DFT results

| Crystal | Space group | System | Theory | Remark | Result | expt. |
|---|---|---|---|---|---|---|
| MgBiO₃ | R3̄, #148 | -2% (101̄0) biaxial strain | DFT-HSE06 | - | lowest optical phonon at the zone centre (negative if imaginary) 99.71 cm⁻¹ | - |
| K₂Pt₃Se₄ | Fmmm, #69 | - | rSCAN | doubtful: it includes the strain energy of another functional's geometry | energy of formation -0.75 eV/atom | - |
| TiMoSi | Ima2, #46 | - | DFT-PBEsol | - | volume 14.5 Å³/atom | - |
| Sn₂VS₃Se₃ | P3m1, #156 | at a pressure of 1 GPa | rVV10 | - | lowest optical phonon at the zone centre (negative if imaginary) -95.28 cm⁻¹ | - |
| ordered In₀.₅Al₀.₅Cl₃ | C2, #5 | +0.5% (001) biaxial strain | HSE06+D3 | without LO-TO splitting | top optical phonon 376 cm-1 | - |
| NiSnF₆ | R3̄, #148 | at a pressure of 5 GPa | MS-PBEl | - | largest spin moment on one atom 1.772 μB | - |
| zinc sulfide | P3m1, #156 | +2.4% (0001) biaxial strain | DFT-r2SCAN | without LO-TO splitting | top optical phonon 334 cm-1 | unstrained ZnS (F-43m): highest zone-centre phonon 278 cm⁻¹ (at 16 K, by Raman scattering) |
| ordered KSnSe₂.₅S₀.₅ | P1, #1 | - | DFT-PBEsol | - | theoretical band gap 0.91 eV | - |
| Hf₂MgN | Cmcm, #63 | - | PET-OMat-S (machine-learned potential) | - | shear modulus (Hill average) 63.00 GPa; Young's modulus (Hill average) 157.4 GPa; Poisson's ratio (Hill average) 0.249; longitudinal speed of sound in a polycrystal 4.401 km/s; transverse speed of sound in a polycrystal 2.544 km/s; elastic Debye temperature 327.9 K | - |
| ordered NaBr₀.₇₅Cl₀.₂₅ | Pm3̄m, #221 | - | SOGGA | - | energy of mixing from NaBr and NaCl in the Fm-3m structure 8.417 meV/atom | - |
| NaAgHgGeSSe₃ | P1, #1 | +2% (010) biaxial strain | PET-OMat-S (machine-learned potential) | without LO-TO splitting | top optical phonon 334 cm-1 | - |
| FeBiTe | P2₁/c, #14 | - | DFT-HSE06 | - | density 10.19 g/cm³; mean distance to the nearest neighbour 2.550 Å; lattice constant a 6.608 Å; lattice constant b 6.495 Å; lattice constant c 6.601 Å; β of the conventional cell 115.5 ° | - |
| ordered Al₂Ge₀.₅Si₀.₅O₅ | Amm2, #38 | - | SevenNet-0+D3(BJ) (machine-learned potential) | - | lowest optical phonon at the zone centre (negative if imaginary) 153.7 cm⁻¹ | - |
| potassium tantalate | Pm3̄m, #221 | P4mm starting geometry | PET-OMat-S (machine-learned potential) | - | mean lattice thermal conductivity at 300 K 10.93 W/(m K); mean lattice thermal conductivity at 300 K with a single isotope of each element 10.99 W/(m K) | thermal conductivity 13.4 W/(m K) (300 K, 3-omega) |
| GaBPSb | I212121 | - | DFT-r2SCAN | - | energy of formation -0.03 eV/atom | - |
| Ga₂AlAsSb₂ | P3m1, #156 | uniaxial strain ε = +1.5% along [0001] | DFT-HSE06 | - | volume 27.3 Å³/atom | - |
| CdAlBiTe | R3m, #160 | - | DFT-PBEsol | - | elastic constant C44 16.05 GPa; Poisson's ratio (Hill average) 0.309; longitudinal speed of sound in a polycrystal 3.329 km/s; transverse speed of sound in a polycrystal 1.749 km/s; elastic Debye temperature 181.6 K | - |
| SnSi2 | I-4m2 | -1% biaxial strain in the (001) plane | DFT-r2SCAN | - | volume 24.3 Å³/atom | - |
| Fe7Pt | Im-3m | - | DFT-r2SCAN | - | lowest optical phonon at the zone centre (negative if imaginary) 132.3 cm⁻¹ | - |
| NaK₂Cl₃ | I4/mmm, #139 | - | MS0 | - | theoretical smallest direct gap 5.853 eV | - |
| AgMnInSe₃ | P1, #1 | - | DFT-r2SCAN | - | volume 27.0 Å³/atom | - |
| MgZnSe2 | R-3m | - | DFT-PBEsol | - | lowest optical phonon at the zone centre (negative if imaginary) 56.35 cm⁻¹ | - |
| Mo₃Se₄Te₂ | P3̄m1, #164 | - | rVV10 | - | volume 23.0 Å³/atom | - |
| Al4As2PSb | I-4 | - | DFT-r2SCAN | - | volume 23.7 Å³/atom | - |